DFT results

Formula & Space group & Case & Method & Remark & Result & experiment \\
\hline
KRbNaInF6 & F-43m & - & PBEsol & - & mean electron effective mass 0.57 electron masses & - \\
K2HSI & P21/m & - & PET-MAD-S 1.6 (machine-learned potential) & - & shear modulus (Hill average) 7.29 GPa; Young's modulus (Hill average) 18.57 GPa; Poisson's ratio (Hill average) 0.274; longitudinal speed of sound in a polycrystal 3.050 km/s; transverse speed of sound in a polycrystal 1.703 km/s; elastic Debye temperature 178.8 K & - \\
WRu3Al2 & P4/mmm & +2% biaxial strain in the (100) plane, other dimensions held & HSE06 & - & lowest optical phonon at the zone centre (negative if imaginary) 101.1 cm⁻¹ & - \\
Sc3PtZn2 & P-3m1 & - & HSE06 & - & calculated band gap 0.0 eV & - \\
Ti2TaAl3 & Cmmm & - & HSE06 & without LO-TO splitting & highest zone-center phonon frequency 329 cm⁻¹ & - \\
MgV3N & Pm-3m & - & r²SCAN+SOC & - & density of states within about 0.2 eV of the Fermi level 1.390 states/eV per atom & - \\
Cs2MgTiTe4 & I-42m & - & LDA & - & volume 36 Å³ per atom & - \\
GeSi3 & P2/m & - & PBEsol & without LO-TO splitting & highest zone-center phonon frequency 494 cm⁻¹ & Si0.75Ge0.25 (diamond-type random alloy, Fd-3m): highest zone-centre phonon 502 cm⁻¹ (film, 300 K, Raman scattering) \\
Pb2SeS & C2/m & - & r²SCAN+SOC & doubtful: it includes the strain energy of another functional's geometry & formation energy -0.6 eV per atom & - \\
TaRuSb & F-43m & +3.6% uniaxial strain along [001] & HSE06 & - & calculated smallest direct gap 2.554 eV & - \\
ScLu3Zr2 & P-62m & - & PBEsol & - & bulk modulus 66 GPa & - \\
CaCuGe & P-6m2 & - & HSE06 & doubtful: it includes the strain energy of another functional's geometry & formation energy -0.5 eV per atom & - \\
YCuAl5 & P4/mmm & - & LDA & - & density of states within about 0.2 eV of the Fermi level 0.333 states/eV per atom & - \\
Ba2LaBiO6 & R-3 & - & r2SCAN & - & volume 17 Å³ per atom & - \\
VNbAs2P2 & Cm & on the lattice of TaNbAs2P2 & HSE06 & - & calculated band gap 0.0 eV & - \\
RbLi2BiBr6 & R-3 & - & HSE06 & - & calculated band gap 4.2 eV & - \\
Rb5CuSbAs & R3m & - & PET-MAD-S 1.6 (machine-learned potential) & - & shear modulus (Hill average) 7.77 GPa; Young's modulus (Hill average) 20.19 GPa; elastic constant C11 31.22 GPa; elastic constant C12 14.01 GPa; elastic constant C13 5.24 GPa; elastic constant C33 39.76 GPa & - \\
BaIrSiO6 & P312 & -1% uniaxial strain along [11-20] & optB86b-vdW & - & density of states within about 0.2 eV of the Fermi level 0.649 states/eV per atom; spin polarisation near the Fermi level 28.43 %; largest spin moment on one atom 0.769 μB & - \\
CoSn4 & Ccce & - & MACE-MPA-0 (machine-learned potential) & - & lowest optical phonon at the zone centre (negative if imaginary) 39.01 cm⁻¹ & - \\
CaSnSeO6 & P312 & - & r2SCAN & without LO-TO splitting & highest zone-center phonon frequency 681 cm⁻¹ & - \\
In2Ga3AlP6 & P3m1 & - & r2SCAN & doubtful & lattice thermal conductivity along the c axis at 300 K 24.79 W/(m K) & - \\
Fe2B & C2/m & - & r2SCAN & - & mean distance from the Fe site to its first shell of neighbours 2.429 Å & - \\
Ca2AlBiO6 & I4/m & - & SCAN & doubtful & hole mass (harmonic mean over directions) 1.708 m_e & - \\
Cu2AlGaS4 & I-4 & - & PBEsol+U & - & calculated smallest direct gap 1.666 eV & - \\